Relaxed structures from a DFT study of Bi on Ta's site in Ta3N5 (Cmcm)

They can include metastable forms and reference structures, such as a clean host or a free molecule. Learned potentials proposed many of the starting structures, and made any amorphous part.

A periodic cell (BiN50Ta29), relaxed in r2SCAN with forces of up to 0.14 eV/Å left:
80
Lattice="0 -10.2616 0 0 0 10.2984 -9.6807 -5.1308 0" pbc="T T T"
Ta -7.73 -11.62 0.593
Ta -3.867 -11.63 0.611
Ta -9.675 -6.556 0.602
Ta -5.803 -6.499 0.615
Ta -1.944 -6.493 0.593
N -5.796 -12.23 0.746
N -7.737 -7.12 0.749
N -3.883 -7.1 0.74
N 0.001 -7.059 0.699
N -1.939 -1.981 0.754
N -9.674 -14.953 1.1
N -7.727 -9.776 1.224
N -3.868 -9.778 1.22
N -5.814 -4.646 1.221
N -1.965 -4.645 1.222
N -7.666 -12.631 2.573
Ta -7.743 -8.251 2.573
Ta -3.902 -8.256 2.573
Bi -0.006 -8.318 2.572
N -5.815 -7.541 2.571
N -2.025 -7.494 2.572
Ta -5.793 -3.121 2.571
Ta -1.958 -3.123 2.57
N -3.865 -2.418 2.572
N 0.001 -2.42 2.572
N -7.714 -9.777 3.924
N -3.867 -9.778 3.925
N -5.809 -4.646 3.924
N -1.958 -4.645 3.924
N -9.673 -14.954 4.046
N -5.798 -12.231 4.397
N -7.738 -7.119 4.392
N -3.886 -7.103 4.402
N -0.003 -7.058 4.441
N -1.941 -1.983 4.39
Ta -3.869 -11.629 4.536
Ta -5.807 -6.496 4.534
Ta -7.731 -11.622 4.551
Ta -9.677 -6.556 4.551
Ta -1.947 -6.49 4.551
Ta -7.727 -8.889 5.766
Ta -3.869 -8.888 5.765
Ta -0.001 -8.911 5.841
Ta -5.811 -3.759 5.764
Ta -1.953 -3.756 5.765
N -7.738 -13.422 5.929
N -9.677 -8.3 5.902
N -5.802 -8.288 5.918
N -1.936 -8.291 5.929
N -3.874 -3.156 5.913
N -7.729 -10.734 6.38
N -3.863 -10.74 6.373
N -5.817 -5.609 6.374
N -1.964 -5.601 6.381
N -0.006 -0.501 6.407
N -9.676 -12.929 7.723
N -5.795 -12.948 7.721
Ta -7.711 -12.27 7.723
Ta -3.856 -12.273 7.723
N -7.737 -7.841 7.723
N -3.877 -7.816 7.723
Ta -9.668 -7.173 7.723
Ta -5.798 -7.142 7.724
Ta -1.942 -7.138 7.722
N -1.936 -2.709 7.721
N 0 -0.5 9.038
N -7.713 -10.734 9.063
N -3.858 -10.739 9.068
N -5.811 -5.609 9.07
N -1.949 -5.6 9.061
N -7.739 -13.423 9.517
N -9.68 -8.299 9.542
N -5.802 -8.29 9.531
N -1.938 -8.289 9.516
N -3.874 -3.155 9.531
Ta -0.003 -8.91 9.6
Ta -7.729 -8.885 9.679
Ta -3.872 -8.889 9.676
Ta -5.814 -3.757 9.678
Ta -1.953 -3.755 9.678

A periodic cell (BiN50Ta29, charge +2), relaxed in r2SCAN with forces of up to 0.26 eV/Å left:
80
Lattice="0 -10.2616 0 0 0 10.2984 -9.6807 -5.1308 0" pbc="T T T"
Ta -1.919 -6.405 0.439
N -9.676 -12.177 0.48
Ta -9.639 -6.683 0.513
Ta -7.725 -11.597 0.644
Ta -5.769 -6.451 0.612
Ta -3.867 -11.611 0.692
N -1.94 -2.12 0.734
N -5.783 -12.221 0.766
N -7.691 -7.011 0.818
N -3.767 -7.102 0.918
N -4.305 -9.759 1.151
N -7.781 -9.732 1.221
N -5.792 -4.62 1.243
N -1.838 -4.684 1.267
N -0.966 -10.109 1.398
N -2.02 -10.009 1.945
Ta -5.82 -13.331 2.581
N -7.722 -12.545 2.562
Ta -4.085 -8.3 2.553
Ta -7.797 -8.232 2.607
Bi -0.182 -8.158 2.59
N -5.852 -7.61 2.604
Ta -1.926 -3.123 2.583
N -3.854 -2.422 2.596
N -0.004 -2.377 2.603
N -3.923 -9.792 3.946
N -7.758 -9.733 3.948
N -5.791 -4.62 3.926
N -9.529 -14.91 4.049
N -1.878 -4.611 3.966
N -3.761 -7.08 4.23
N -5.796 -12.223 4.398
N -7.699 -7.05 4.404
N -1.912 -1.956 4.423
Ta -3.865 -11.639 4.544
Ta -5.75 -6.461 4.541
Ta -7.741 -11.582 4.551
N -0.002 -6.952 4.593
Ta -9.633 -6.487 4.577
Ta -1.913 -6.383 4.73
Ta -3.85 -8.905 5.738
Ta -9.63 -13.99 5.776
Ta -7.683 -8.838 5.778
Ta -5.785 -3.714 5.752
Ta -1.913 -3.639 5.785
N -5.756 -8.232 5.892
N -3.844 -3.107 5.933
N -7.705 -13.386 5.955
N -1.927 -8.27 5.961
N -9.633 -8.224 5.955
N -7.635 -10.679 6.391
N -3.855 -10.71 6.398
N -5.732 -5.575 6.366
N -2.015 -5.536 6.443
N -0.014 -0.424 6.476
N -5.751 -12.901 7.735
N -9.653 -12.85 7.731
Ta -7.61 -12.192 7.717
Ta -3.819 -12.215 7.746
N -7.705 -7.763 7.736
N -3.895 -7.828 7.729
Ta -2.026 -7.151 7.721
Ta -9.61 -7.066 7.717
Ta -5.775 -7.082 7.719
N -1.885 -2.676 7.76
N -2.058 -5.561 9.032
N -7.603 -10.685 9.065
N -3.705 -10.732 9.109
N -5.726 -5.575 9.094
N -9.582 -5.523 9.232
Ta -9.654 -13.807 9.424
N -7.693 -13.391 9.533
N -1.963 -8.298 9.489
N -5.785 -8.207 9.549
N -3.864 -3.112 9.548
N -9.63 -8.248 9.569
Ta -7.659 -8.877 9.679
Ta -3.893 -8.903 9.68
Ta -5.784 -3.714 9.699
Ta -1.964 -3.659 9.673

A periodic cell (BiN50Ta29, charge +4), relaxed in r2SCAN with forces of up to 0.47 eV/Å left:
80
Lattice="0 -10.2616 0 0 0 10.2984 -9.6807 -5.1308 0" pbc="T T T"
Ta -9.665 -6.723 0.533
Ta -1.895 -6.414 0.475
Ta -7.727 -11.555 0.611
Ta -3.919 -11.647 0.558
Ta -5.772 -6.435 0.617
N -5.801 -12.223 0.672
N -0.027 -7.206 0.745
N -1.989 -2.027 0.741
N -7.706 -6.967 0.815
N -3.736 -7.075 0.967
N -4.151 -9.801 1.158
N -7.793 -9.703 1.208
N -5.818 -4.593 1.235
N -1.858 -4.645 1.232
N -1.256 -10.099 1.692
N -2.022 -9.396 2.114
Bi -8.99 -13.775 2.483
N -7.433 -12.304 2.573
Ta -4.144 -8.307 2.558
Ta -7.817 -8.237 2.619
N -5.892 -7.612 2.593
Ta -5.691 -3.055 2.585
Ta -1.935 -3.132 2.607
N -3.834 -2.37 2.586
N -0.028 -2.357 2.604
N -3.914 -9.791 3.943
N -5.851 -4.6 3.912
N -1.905 -4.631 3.948
N -7.796 -9.717 3.963
N -0.077 -9.88 4.127
N -0.027 -7.141 4.133
N -3.726 -7.065 4.177
N -7.708 -7.033 4.415
N -1.927 -2.008 4.443
N -5.785 -12.204 4.472
Ta -7.763 -11.591 4.526
Ta -5.765 -6.444 4.544
Ta -3.868 -11.628 4.564
Ta -9.662 -6.571 4.631
Ta -1.856 -6.451 4.64
Ta -3.846 -8.902 5.744
Ta -0.009 -8.922 5.797
Ta -7.674 -8.841 5.793
Ta -5.824 -3.693 5.759
Ta -1.933 -3.691 5.78
N -7.777 -13.355 5.898
N -1.92 -8.256 5.937
N -5.75 -8.23 5.871
N -3.858 -3.154 5.947
N -9.64 -8.252 6.007
N -7.705 -10.685 6.379
N -3.829 -10.711 6.391
N -5.737 -5.572 6.353
N -1.86 -5.583 6.382
N -9.653 -5.571 6.551
N -9.671 -12.87 7.721
N -5.802 -12.909 7.709
Ta -3.834 -12.251 7.71
Ta -7.664 -12.185 7.692
N -3.885 -7.808 7.714
Ta -9.627 -7.104 7.726
Ta -5.766 -7.065 7.719
Ta -2.01 -7.122 7.7
N -7.693 -7.764 7.753
N -1.897 -2.68 7.766
N -3.801 -10.718 9.042
N -1.984 -5.562 9.042
N -7.646 -10.665 9.056
N -5.742 -5.579 9.095
N -9.677 -5.478 9.349
Ta 0.001 -8.669 9.432
N -7.735 -13.353 9.542
N -1.97 -8.258 9.498
N -3.882 -3.149 9.499
N -9.64 -8.231 9.599
N -5.765 -8.204 9.581
Ta -3.882 -8.899 9.662
Ta -7.646 -8.845 9.667
Ta -5.832 -3.705 9.673
Ta -1.99 -3.678 9.676

A periodic cell (BiN50Ta29, charge -2), relaxed in r2SCAN with forces of up to 0.14 eV/Å left:
80
Lattice="0 -10.2616 0 0 0 10.2984 -9.6807 -5.1308 0" pbc="T T T"
Ta -7.744 -11.616 0.612
Ta -3.866 -11.607 0.611
N -0.006 -6.983 0.582
Ta -5.814 -6.476 0.617
Ta -1.938 -6.487 0.61
Ta 0 -1.418 0.554
N -5.777 -12.224 0.714
N -7.744 -7.109 0.749
N -3.913 -7.105 0.7
N -1.939 -1.972 0.748
N -0.009 -9.855 1.035
N -7.724 -9.765 1.228
N -3.862 -9.756 1.23
N -5.823 -4.622 1.23
N -1.971 -4.634 1.224
Ta -5.781 -13.32 2.574
N -7.591 -12.471 2.576
Bi -0.005 -8.309 2.573
Ta -7.766 -8.24 2.575
Ta -3.918 -8.196 2.575
N -5.829 -7.494 2.575
N -2.115 -7.341 2.573
Ta -1.937 -3.11 2.571
N -0.005 -2.482 2.572
N -3.859 -2.383 2.572
N -7.718 -9.765 3.927
N -3.862 -9.756 3.919
N -5.826 -4.622 3.919
N -1.968 -4.633 3.926
N -0.001 -9.855 4.116
N -5.775 -12.226 4.432
N -7.746 -7.109 4.398
N -3.914 -7.104 4.445
N -1.941 -1.973 4.395
Ta -7.747 -11.617 4.54
Ta -3.867 -11.607 4.542
Ta -5.818 -6.474 4.534
Ta -1.94 -6.484 4.537
N -0.006 -6.98 4.568
Ta -0.003 -1.418 4.603
Ta -7.725 -8.897 5.77
Ta -3.875 -8.871 5.763
Ta -0.002 -8.931 5.846
Ta -1.957 -3.765 5.771
Ta -5.808 -3.744 5.764
N -7.734 -13.43 5.93
N -9.678 -8.343 5.909
N -5.809 -8.283 5.924
N -1.94 -8.301 5.935
N -3.868 -3.147 5.92
N -7.679 -10.725 6.399
N -3.869 -10.73 6.379
N -5.81 -5.599 6.377
N -2.01 -5.594 6.395
N -0.002 -0.53 6.451
N -5.786 -12.954 7.723
N -9.672 -12.869 7.723
Ta -7.713 -12.263 7.725
Ta -3.853 -12.27 7.725
N -7.729 -7.843 7.724
N -3.882 -7.82 7.724
Ta -9.666 -7.209 7.729
Ta -5.803 -7.142 7.725
Ta -1.937 -7.133 7.723
N -1.943 -2.716 7.724
N -9.666 -5.662 8.992
N -7.674 -10.725 9.053
N -3.866 -10.731 9.067
N -5.813 -5.601 9.068
N -2.001 -5.594 9.051
N -7.735 -13.43 9.521
N -9.679 -8.349 9.533
N -5.809 -8.284 9.525
N -1.939 -8.303 9.511
N -3.87 -3.151 9.53
Ta -0.001 -8.933 9.601
Ta -7.726 -8.896 9.679
Ta -3.876 -8.871 9.679
Ta -1.96 -3.766 9.676
Ta -5.81 -3.746 9.681

A periodic cell (BiN50Ta29, charge -1, atomic moments summing to 0.8 μB), relaxed in r2SCAN with forces of up to 0.12 eV/Å left:
80
Lattice="0 -10.2616 0 0 0 10.2984 -9.6807 -5.1308 0" pbc="T T T"
Ta -7.738 -11.626 0.605
Ta -3.864 -11.623 0.61
N -0.001 -7.027 0.637
Ta -9.676 -6.558 0.58
Ta -5.807 -6.493 0.614
Ta -1.935 -6.496 0.602
N -5.783 -12.233 0.728
N -7.738 -7.12 0.747
N -3.896 -7.108 0.717
N -1.937 -1.981 0.75
N -9.675 -14.975 1.07
N -7.726 -9.776 1.225
N -3.862 -9.771 1.224
N -5.819 -4.64 1.224
N -1.965 -4.644 1.222
N -7.629 -12.559 2.573
Ta -7.751 -8.251 2.573
Bi -0.006 -8.32 2.572
Ta -3.905 -8.227 2.573
N -9.68 -7.582 2.571
N -5.819 -7.523 2.572
N -2.065 -7.421 2.573
Ta -5.787 -3.092 2.571
Ta -1.946 -3.12 2.57
N -3.86 -2.405 2.571
N -7.715 -9.776 3.924
N -3.861 -9.771 3.921
N -5.817 -4.639 3.921
N -1.96 -4.643 3.925
N -9.672 -14.975 4.076
N -5.784 -12.235 4.414
N -7.74 -7.12 4.394
N -3.899 -7.109 4.425
N -1.938 -1.982 4.391
Ta -7.739 -11.626 4.542
Ta -3.866 -11.623 4.539
N -0.002 -7.025 4.505
Ta -5.811 -6.491 4.534
Ta -1.939 -6.493 4.541
Ta -9.679 -6.557 4.573
Ta -7.725 -8.896 5.768
Ta -3.872 -8.885 5.763
Ta 0 -8.927 5.838
Ta -5.81 -3.757 5.763
Ta -1.955 -3.764 5.768
N -7.736 -13.432 5.929
N -9.678 -8.324 5.904
N -5.805 -8.291 5.921
N -1.937 -8.301 5.931
N -3.871 -3.156 5.916
N -7.704 -10.735 6.386
N -3.865 -10.74 6.375
N -5.814 -5.609 6.375
N -1.986 -5.602 6.386
N -0.005 -0.519 6.429
N -5.792 -12.954 7.721
N -9.675 -12.911 7.722
Ta -7.713 -12.271 7.723
Ta -3.856 -12.276 7.724
N -7.735 -7.847 7.723
N -3.88 -7.821 7.722
Ta -9.668 -7.194 7.725
Ta -5.8 -7.147 7.724
Ta -1.94 -7.139 7.722
N -1.94 -2.717 7.722
N -9.676 -5.649 9.014
N -7.691 -10.735 9.058
N -3.861 -10.74 9.067
N -5.811 -5.609 9.068
N -1.976 -5.602 9.057
N -7.737 -13.432 9.516
N -9.679 -8.326 9.537
N -5.806 -8.293 9.526
N -1.938 -8.302 9.513
N -3.872 -3.158 9.53
Ta -0.002 -8.926 9.605
Ta -7.727 -8.895 9.677
Ta -3.874 -8.884 9.678
Ta -5.812 -3.757 9.678
Ta -1.957 -3.764 9.675

A periodic cell (BiN50Ta29, charge +1, atomic moments summing to 0.7 μB), relaxed in r2SCAN with forces of up to 0.68 eV/Å left:
80
Lattice="0 -10.2616 0 0 0 10.2984 -9.6807 -5.1308 0" pbc="T T T"
Ta -9.623 -6.554 0.528
Ta -1.883 -6.414 0.46
Ta -3.914 -11.677 0.6
N -0.066 -7.062 0.587
Ta -5.791 -6.481 0.594
N -5.815 -12.277 0.704
Ta -7.844 -11.705 0.718
N -7.706 -7.108 0.744
N -1.927 -1.942 0.728
N -3.769 -7.093 0.981
N -9.487 -14.966 1.115
N -7.861 -9.801 1.212
N -3.974 -9.816 1.202
N -5.831 -4.657 1.222
N -1.91 -4.612 1.212
Bi -1.203 -9.143 2.501
Ta -4.192 -8.306 2.548
N -5.94 -7.665 2.547
Ta -5.844 -13.342 2.551
N -7.642 -12.522 2.58
Ta -7.865 -8.305 2.55
Ta -1.971 -3.099 2.558
N -3.873 -2.376 2.558
N -0.037 -2.392 2.57
N -0.799 -7.116 3.228
N -7.727 -9.779 3.921
N -3.811 -9.793 3.935
N -5.836 -4.638 3.922
N -2.086 -4.566 3.954
N -0.02 -9.798 4.062
N -3.883 -7.099 4.221
N -0.075 -6.903 4.34
N -5.77 -12.241 4.418
Ta -7.679 -11.671 4.443
N -7.731 -7.095 4.362
N -1.922 -1.948 4.403
Ta -3.854 -11.642 4.539
Ta -9.647 -6.551 4.576
Ta -5.842 -6.469 4.551
Ta -2.087 -6.355 4.631
Ta -7.707 -8.923 5.758
Ta -3.857 -8.915 5.779
Ta -5.816 -3.746 5.759
Ta -1.928 -3.681 5.814
Ta -9.647 -14.076 5.859
N -7.758 -13.395 5.857
N -9.646 -8.279 5.901
N -5.776 -8.285 5.878
N -1.921 -8.251 5.88
N -3.873 -3.139 5.924
N -7.738 -10.745 6.359
N -3.871 -10.734 6.385
N -9.552 -5.631 6.423
N -5.785 -5.615 6.367
N -1.915 -5.537 6.447
N -5.813 -12.971 7.709
N -9.674 -12.932 7.706
Ta -3.873 -12.283 7.72
Ta -7.717 -12.231 7.72
N -7.69 -7.851 7.724
N -3.858 -7.845 7.702
Ta -9.602 -7.172 7.741
Ta -5.766 -7.156 7.726
Ta -1.918 -7.148 7.691
N -1.918 -2.677 7.728
N -3.861 -10.746 9.045
N -9.672 -5.625 9.019
N -1.977 -5.562 9.034
N -7.64 -10.76 9.068
N -5.737 -5.626 9.076
N -7.745 -13.432 9.513
N -9.642 -8.312 9.525
N -1.953 -8.3 9.507
N -3.873 -3.15 9.518
N -5.761 -8.285 9.556
Ta -9.656 -14.008 9.655
Ta -7.69 -8.947 9.671
Ta -3.86 -8.939 9.663
Ta -5.828 -3.743 9.677
Ta -1.934 -3.68 9.672

A periodic cell (BiN50Ta29, charge +3, atomic moments summing to 0.7 μB), relaxed in r2SCAN with forces of up to 0.26 eV/Å left:
80
Lattice="0 -10.2616 0 0 0 10.2984 -9.6807 -5.1308 0" pbc="T T T"
Ta -1.916 -6.409 0.433
N 0 -7.082 0.496
Ta -9.627 -6.706 0.498
Ta -3.912 -11.67 0.63
Ta -7.739 -11.598 0.613
Ta -5.756 -6.471 0.614
N -1.969 -2.081 0.73
N -5.818 -12.251 0.758
N -7.694 -7.008 0.808
N -3.748 -7.111 0.947
N -4.146 -9.815 1.177
N -7.798 -9.739 1.218
N -1.833 -4.675 1.248
N -5.789 -4.638 1.241
N -0.901 -10.049 1.357
N -1.845 -9.852 2.014
N -7.717 -12.53 2.582
Ta -4.113 -8.308 2.567
Ta -7.822 -8.247 2.607
N -5.871 -7.649 2.587
Ta -5.817 -3.096 2.592
Ta -1.942 -3.118 2.577
N -3.873 -2.435 2.585
N -0.018 -2.361 2.587
Bi -0.119 -8.009 2.704
N -3.928 -9.795 3.948
N -5.802 -4.628 3.926
N -9.514 -14.871 4.036
N -7.757 -9.728 3.955
N -1.881 -4.603 3.96
N -3.76 -7.078 4.203
N -5.795 -12.234 4.405
N -7.703 -7.042 4.389
N -1.913 -1.95 4.407
Ta -3.868 -11.64 4.533
Ta -5.756 -6.466 4.55
Ta -7.712 -11.562 4.588
Ta -9.633 -6.465 4.554
N -0.002 -6.888 4.661
Ta -1.937 -6.352 4.765
Ta -3.85 -8.911 5.743
Ta -9.637 -13.986 5.801
Ta -7.684 -8.824 5.784
Ta -5.789 -3.719 5.759
Ta -1.91 -3.622 5.778
N -9.632 -8.204 5.935
N -5.757 -8.231 5.886
N -3.847 -3.112 5.92
N -7.709 -13.382 5.958
N -1.933 -8.255 5.955
N -7.609 -10.665 6.407
N -3.848 -10.719 6.386
N -5.73 -5.586 6.366
N -2.047 -5.514 6.466
N -0.03 -0.421 6.458
N -9.663 -12.853 7.734
N -5.76 -12.925 7.727
Ta -7.62 -12.207 7.714
Ta -3.834 -12.239 7.719
N -7.706 -7.775 7.746
N -3.898 -7.842 7.729
Ta -2.034 -7.151 7.725
Ta -9.616 -7.067 7.705
Ta -5.771 -7.093 7.723
N -1.884 -2.676 7.754
N -2.063 -5.56 9.036
N -7.618 -10.694 9.065
N -3.792 -10.75 9.072
N -5.726 -5.6 9.096
N -9.586 -5.541 9.216
Ta -9.663 -13.83 9.423
N -7.705 -13.406 9.516
N -1.971 -8.304 9.485
N -3.879 -3.142 9.526
N -9.637 -8.254 9.567
N -5.772 -8.235 9.574
Ta -7.654 -8.882 9.676
Ta -3.881 -8.934 9.682
Ta -5.804 -3.741 9.694
Ta -1.972 -3.66 9.673

A periodic cell (BiN50Ta29), relaxed in r2SCAN with forces of up to 0.11 eV/Å left:
80
Lattice="0 -10.2616 0 0 0 10.2984 -9.6807 -5.1308 0" pbc="T T T"
Ta -7.738 -11.631 0.632
Ta -3.873 -11.625 0.62
Ta -9.676 -6.5 0.603
Ta -5.799 -6.496 0.622
Ta -1.932 -6.502 0.635
N -9.679 -12.23 0.747
N -5.81 -12.226 0.76
N -7.743 -7.093 0.76
N -3.87 -7.095 0.758
N -1.939 -1.96 0.762
N -7.73 -9.785 1.234
N -3.882 -9.776 1.225
N -0.004 -9.778 1.206
N -1.948 -4.653 1.234
N -5.805 -4.644 1.225
N 0 -2.466 2.548
N -7.748 -12.689 2.569
Ta -7.728 -8.257 2.564
Ta -0.012 -8.256 2.56
Ta -3.879 -8.243 2.57
N -5.801 -7.561 2.558
N -1.937 -7.558 2.565
Ta -5.823 -3.112 2.575
Ta -1.97 -3.126 2.563
N -3.883 -2.432 2.561
N 0 -9.838 3.844
N -7.726 -9.78 3.92
N -3.881 -9.78 3.921
N -5.795 -4.647 3.924
N -1.946 -4.649 3.919
N -5.803 -12.225 4.374
N -7.727 -7.116 4.354
N -3.879 -7.099 4.368
N -0.004 -7.067 4.366
Ta -9.677 -6.575 4.421
N -1.95 -1.988 4.358
Ta -7.74 -11.627 4.524
Ta -3.868 -11.638 4.522
Ta -5.805 -6.503 4.53
Ta -1.938 -6.493 4.527
Ta -7.735 -8.896 5.763
Ta -3.894 -8.905 5.753
Bi -0.001 -8.938 5.845
Ta -5.783 -3.772 5.763
Ta -1.939 -3.762 5.761
N -7.666 -13.368 5.933
N -9.677 -8.316 5.878
N -5.809 -8.271 5.912
N -2.013 -8.238 5.94
N -3.864 -3.143 5.91
N -0.003 -0.685 6.339
N -7.703 -10.731 6.373
N -3.844 -10.747 6.37
N -5.827 -5.614 6.376
N -1.983 -5.599 6.372
N -5.782 -12.936 7.737
Ta -3.849 -12.273 7.728
N -7.74 -7.877 7.741
N -3.893 -7.813 7.744
Ta -9.672 -7.185 7.736
Ta -5.812 -7.144 7.731
N -1.931 -2.738 7.737
Ta -7.691 -12.235 7.759
N 0 -7.735 7.784
Ta -1.972 -7.104 7.764
N -9.674 -5.609 9.047
N -7.725 -10.73 9.085
N -3.86 -10.738 9.07
N -5.813 -5.607 9.072
N -1.957 -5.598 9.087
N -7.735 -13.421 9.539
N -1.943 -8.289 9.543
N -5.808 -8.282 9.554
N -3.871 -3.151 9.552
N 0.001 -3.173 9.584
Ta -7.742 -8.878 9.689
Ta -3.88 -8.887 9.68
Ta -0.002 -8.878 9.665
Ta -5.806 -3.757 9.683
Ta -1.946 -3.746 9.691

A periodic cell (BiN50Ta29, charge +2), relaxed in r2SCAN with forces of up to 0.24 eV/Å left:
80
Lattice="0 -10.2616 0 0 0 10.2984 -9.6807 -5.1308 0" pbc="T T T"
Ta -7.727 -11.602 0.602
Ta -3.869 -11.61 0.589
Ta -9.623 -6.465 0.566
Ta -5.746 -6.451 0.587
N -5.801 -12.207 0.737
N -7.69 -7.064 0.733
Ta -1.91 -6.51 0.671
N -1.906 -1.96 0.726
N -9.652 -12.224 0.768
N -3.842 -7.098 0.76
N -9.657 -14.908 1.211
N -3.88 -9.764 1.212
N -7.668 -9.747 1.198
N -2.001 -4.65 1.229
N -5.807 -4.623 1.192
Ta -7.618 -8.253 2.527
N -9.648 -7.585 2.466
N -1.909 -7.562 2.546
Ta -5.833 -3.105 2.546
Ta -2.012 -3.098 2.504
N -3.883 -2.409 2.526
N -7.752 -12.699 2.564
Ta -3.818 -8.277 2.609
N -5.729 -7.565 2.576
Ta -9.66 -13.42 2.663
N -9.673 -14.998 3.948
N -7.754 -9.729 3.913
N -5.675 -4.63 3.901
N -1.845 -4.592 3.87
N -3.681 -9.774 3.955
Ta -9.66 -6.648 4.173
N -5.818 -12.222 4.315
N -7.684 -7.035 4.319
N -1.951 -2.009 4.34
N -0.014 -7.081 4.359
Ta -1.866 -6.384 4.39
Ta -7.783 -11.616 4.515
Ta -3.909 -11.633 4.493
N -3.775 -7.156 4.47
Ta -5.731 -6.464 4.508
Ta -7.782 -8.818 5.724
Ta -4.033 -8.943 5.818
Ta -5.726 -3.709 5.752
Ta -1.896 -3.722 5.773
N -7.599 -13.283 5.89
N -5.862 -8.261 5.907
N -9.676 -8.003 5.868
N -3.792 -3.109 5.876
Bi -9.267 -14.598 6.157
N -4.369 -10.771 6.293
N -1.882 -5.69 6.278
N -5.838 -5.571 6.346
N -7.82 -10.654 6.354
N -1.922 -9.695 6.477
N -1.789 -10.793 6.954
N -3.76 -7.797 7.585
N -5.74 -12.902 7.717
Ta -7.685 -12.161 7.704
Ta -3.801 -12.201 7.697
N -7.748 -7.731 7.73
Ta -5.776 -7.095 7.709
N -1.911 -2.957 7.744
N -9.655 -12.814 7.756
Ta -1.848 -6.971 7.833
Ta -0.029 -2.03 7.819
N -3.779 -10.707 9.05
N -9.63 -5.555 9.013
N -5.726 -5.578 9.043
N -7.695 -10.681 9.072
N -1.867 -5.585 9.111
N -7.713 -13.375 9.498
N -9.651 -8.256 9.518
N -5.742 -8.256 9.469
N -3.854 -3.107 9.53
Ta -7.674 -8.833 9.649
N -1.907 -8.27 9.557
Ta -5.79 -3.71 9.636
Ta -9.646 -13.935 9.728
Ta -3.819 -8.859 9.69
Ta -1.959 -3.704 9.701

A periodic cell (BiN50Ta29, charge +4), relaxed in r2SCAN with forces of up to 1.16 eV/Å left:
80
Lattice="0 -10.2616 0 0 0 10.2984 -9.6807 -5.1308 0" pbc="T T T"
Ta -7.729 -11.627 0.605
Ta -3.859 -11.623 0.61
Ta -9.616 -6.493 0.584
Ta -5.737 -6.47 0.62
N -9.652 -12.249 0.722
Ta -1.901 -6.527 0.659
N -1.897 -1.971 0.732
N -5.799 -12.228 0.764
N -7.684 -7.081 0.752
N -3.826 -7.112 0.783
N -9.666 -14.911 1.1
N -7.657 -9.778 1.214
N -3.838 -9.777 1.229
N -1.999 -4.661 1.226
N -5.835 -4.638 1.225
N -9.648 -7.615 2.449
Ta -7.609 -8.286 2.529
Ta -2 -3.145 2.504
Ta -9.663 -13.458 2.559
N -7.781 -12.684 2.591
Ta -3.799 -8.275 2.605
N -5.717 -7.594 2.591
N -1.874 -7.535 2.557
Ta -5.843 -3.102 2.553
N -3.872 -2.435 2.552
N -9.615 -15.074 3.729
N -7.825 -9.755 3.921
N -5.675 -4.629 3.913
N -1.763 -4.608 3.891
N -3.729 -9.774 3.968
Ta -9.649 -6.658 4.141
N -5.808 -12.168 4.313
N -7.687 -7.05 4.312
Ta -3.873 -11.65 4.446
Ta -1.862 -6.404 4.423
N -1.935 -2.003 4.36
Ta -7.748 -11.629 4.521
N -0.044 -7.327 4.543
N -3.759 -7.151 4.489
Ta -5.747 -6.47 4.492
Ta -7.826 -8.831 5.737
Ta -4.134 -8.911 5.797
Ta -5.678 -3.757 5.757
Ta -1.887 -3.702 5.792
Bi -9.27 -14.314 5.856
N -7.487 -13.256 5.913
N -5.902 -8.273 5.869
N -9.673 -7.972 5.904
N -3.786 -3.117 5.891
N -1.899 -5.668 6.29
N -5.82 -5.602 6.345
N -4.214 -10.781 6.357
N -7.841 -10.667 6.358
N -1.966 -9.235 6.512
N -2.177 -10.31 6.832
N -3.813 -7.785 7.583
N -9.658 -12.779 7.733
Ta -7.688 -12.171 7.718
N -7.693 -7.806 7.748
Ta -5.757 -7.081 7.743
N -5.737 -12.953 7.759
Ta -3.871 -12.286 7.759
Ta -1.876 -6.95 7.828
N -1.918 -2.821 7.753
Ta -9.635 -7.271 7.911
N -9.649 -5.588 8.888
N -7.622 -10.707 9.08
N -3.782 -10.732 9.067
N -5.726 -5.596 9.076
N -1.883 -5.57 9.105
N -7.719 -13.391 9.497
N -5.721 -8.265 9.517
N -1.917 -8.26 9.524
Ta -9.651 -13.961 9.611
N -9.626 -8.311 9.561
N -3.862 -3.142 9.572
Ta -7.612 -8.874 9.678
Ta -3.814 -8.882 9.713
Ta -5.812 -3.735 9.677
Ta -1.973 -3.71 9.712
